First-principles data

r²SCAN predicts that tetragonal scheelite VBiO4 in I41/a has an a-axis length of 5.121 angstrom, a unit-cell edge length c of 11.62 angstrom, a crystallographic density Dx of 7.059 g/cm^3, a mean nearest-neighbor separation of 1.841 angstrom, a d_min(V–first shell) of 1.723 angstrom and a largest V–ligand distance in the first coordination shell of 1.723 angstrom. Experimentally, it has a = 5.147, c = 11.722 Å (tetragonal scheelite type). Experimentally, VBiO4 (pucherite, Pbcn) has a density of 6.57 g/cm³ (calculated from X-ray cell).
r²SCAN gives CuYOSe in P4/nmm (at 2.5 GPa) an a-axis length of 3.847 angstrom, a unit-cell edge length c of 8.619 angstrom, a crystallographic density Dx of 6.443 g/cm^3, a mean nearest-neighbor separation of 2.355 angstrom, a d_min(O–first shell) of 2.225 angstrom and a largest O–ligand distance in the first coordination shell of 2.225 angstrom. Experimentally, CuYOSe (P4/nmm) at ambient pressure has a = 3.881, c = 8.743 Å.
HSE06 predicts that Sn2HgMgP4 in I-4 has an a-axis length of 5.903 angstrom, a unit-cell edge length c of 11.53 angstrom, a crystallographic density Dx of 4.845 g/cm^3, a mean nearest-neighbor separation of 2.526 angstrom, a d_min(Hg–first shell) of 2.573 angstrom and a largest Hg–ligand distance in the first coordination shell of 2.573 angstrom.
r²SCAN gives Pd4Ca2SiGeAs2 in Amm2 (remark: doubtful: the k-mesh, or the interpolation on it, may be too coarse) an a-axis length of 6.045 angstrom and a cell length b of 5.992 angstrom.
r²SCAN predicts that AlCu3 in P63/mmc has an a-axis length of 5.163 angstrom, a unit-cell edge length c of 4.178 angstrom, a crystallographic density Dx of 7.492 g/cm^3 and a mean nearest-neighbor separation of 2.563 angstrom.
HSE06 gives Ga2MnS2Se2 in P1 an a-axis length of 5.617 angstrom, a cell length b of 5.649 angstrom, a unit-cell edge length c of 6.557 angstrom, a crystallographic density Dx of 4.124 g/cm^3 and a mean nearest-neighbor separation of 2.349 angstrom.
r²SCAN gives Mo2WV2 in R-3m an a-axis length of 4.349 angstrom, a unit-cell edge length c of 13.42 angstrom, a crystallographic density Dx of 10.82 g/cm^3 and a mean nearest-neighbor separation of 2.655 angstrom.
r²SCAN gives trigonal BaSi2 in P-3m1 (+1.2% uniaxial strain along [0001]) an a-axis length of 4.049 angstrom, a unit-cell edge length c of 5.442 angstrom, a crystallographic density Dx of 4.157 g/cm^3, a mean nearest-neighbor separation of 2.738 angstrom, a d_min(Ba–first shell) of 3.325 angstrom and a largest Ba–ligand distance in the first coordination shell of 3.325 angstrom. Measurements on BaSi2 (high-pressure form, EuGe2 type, P-3m1) find a density of 4.26 g/cm³. Measurements on unstrained BaSi2 (P-3m1) find a = 4.061, c = 5.293 Å (polycrystal, powder XRD).